ordered RuGe₀.₅Si₀.₅ (P2₁, monoclinic) by mBJ -> calculated minimum direct band gap 0.325 eV [measured: RuGe0.5Si0.5 (alloy, P213): band gap = 0.2 eV (electrical transport)]